DFT results

C40 Si₂W, -4.5% biaxial strain in the (0001) plane by DFT (r2SCAN) => volume 12.5 Å³ per atom; vs experimental value: unstrained Si2W (I4/mmm): volume = 13.48 Å³/atom (diffraction)
AlC₂ScZn (P4̄m2), at 12 GPa by hybrid DFT (HSE06) => calculated Eg (direct) 1.339 eV
BaO₃Te (P2₁/m) by rSCAN => calculated band-gap energy 2.80 eV; vs experimental value: band gap = 3.7 eV (powder, diffuse reflectance)
AlKMo₂O₈ (P3̄m1), at 6 GPa by DFT-PBE => calculated band-gap energy 3.97 eV